First-principles data

According to SevenNet-l3i5 (machine-learned potential), Bi₄AsO₄Br (C2/m) has a minimum optical phonon frequency ω_min at the Γ point (imaginary modes negative) of 17.10 1/cm.
At the PBEsol level, ZnGeN₂ (R3m) shows a minimum optical phonon frequency ω_min at the Γ point (imaginary modes negative) of 119.4 1/cm.
According to PBEsol, hcp Au has a minimum optical phonon frequency ω_min at the Γ point (imaginary modes negative) of 40.54 1/cm.
At the PBE+D3(BJ) level, Sb₂Se₂Te (R3̄m) (+2% biaxial strain in the (0001) plane) shows a minimum optical phonon frequency ω_min at the Γ point (imaginary modes negative) of 57.78 1/cm.
At the vdW-DF2 level, cubic SnBaO₃ (Pm3̄m) (-0.5% uniaxial strain along [111]) shows a minimum optical phonon frequency ω_min at the Γ point (imaginary modes negative) of 103.7 1/cm.
According to PBE, 2H-Si₀.₅Ge₀.₅ (-3.6% uniaxial strain along [0001], other dimensions held) has a minimum optical phonon frequency ω_min at the Γ point (imaginary modes negative) of 52.30 1/cm.
At the SevenNet-0 (machine-learned potential) level, CuAsC₂O₆ (R3̄) shows a minimum optical phonon frequency ω_min at the Γ point (imaginary modes negative) of -135.8 1/cm.
At the LDA level, InI (Cmcm) shows a minimum optical phonon frequency ω_min at the Γ point (imaginary modes negative) of 23.17 1/cm.
At the r2SCAN level, WTaGe₂ (P4/mmm) shows a minimum optical phonon frequency ω_min at the Γ point (imaginary modes negative) of -87.45 1/cm.
At the PBE level, Mg2Hg2Se3Te (P3m1) shows a minimum optical phonon frequency ω_min at the Γ point (imaginary modes negative) of 19.32 1/cm.
At the PBE level, RbO4I (I41/a) shows a minimum optical phonon frequency ω_min at the Γ point (imaginary modes negative) of 48.68 1/cm, an average electronic part of the relative permittivity of 2.569, a polarization-averaged long-wavelength refractive index of 1.603 and a Δn (ne − no) of 0.024. Experimentally, it has a refractive index of 1.603 (powder, at 589 nm, in the basal plane, grain immersion in white light).
According to PET-OMat-S (machine-learned potential), NiCoFe₂ (P4mm) has a minimum optical phonon frequency ω_min at the Γ point (imaginary modes negative) of 71.58 1/cm.